Within WC, Li3As (space group P63/mmc) (on the lattice of Li3P) is found to have a bulk elastic modulus of 48 GPa.
Within PET-OMat-S (machine-learned potential), tantalum niobium carbide (TaNb$_{3}$C$_{4}$) (space group No. 65) is found to have a bulk elastic modulus of 293 GPa.
Within DFT (PBE), magnesium nickel oxide (MgNiO$_{2}$) (space group No. 12) (remark: doubtful) is found to have a bulk elastic modulus of 169 GPa.
Within EAM (force field), intermetallic Fe$_{2}$PtPd (space group No. 123) is found to have a bulk elastic modulus of 190 GPa.
yttrium scandium indium nitride (Y$_{2}$Sc$_{3}$InN$_{6}$) (space group No. 12) was studied in PET-OMAD-S+D3(BJ) (machine-learned potential), where its bulk elastic modulus equals 191 GPa.
Within DFT (PBE), GeS (space group No. 160) is found to have a bulk elastic modulus of 39 GPa. In experiments on GeS (alpha-SnS type, Pnma), the bulk modulus is 40.7 GPa.
Al$_{2}$AsP (space group No. 160) was studied in GFN1-xTB (tight binding), where its bulk elastic modulus equals 68 GPa.
Within PBE+D3, rhombohedral Bi$_{2}$Se$_{3}$ is found to have a bulk elastic modulus of 32 GPa. When it is measured, the bulk modulus is 53 GPa (rhombohedral tetradymite, 300 K, high-pressure powder XRD).
Within PET-OMAD-S (machine-learned potential), Ag2I3 (space group R-3c) is found to have a bulk elastic modulus of 35 GPa.
Sr2HfPbO6 (space group P4/mmm) was studied in DFT (PBEsol), where its bulk elastic modulus equals 150 GPa.
Within PET-OMat-S+D3(BJ) (machine-learned potential), Cd2MgSeTe2 (space group P3m1) is found to have a bulk elastic modulus of 42 GPa.
Within DFT (PBE), strontium titanium oxide (SrTiO$_{3}$) (space group No. 160) is found to have a bulk elastic modulus of 129 GPa. In experiments on SrTiO3 (Pm-3m), the bulk modulus is 179 GPa.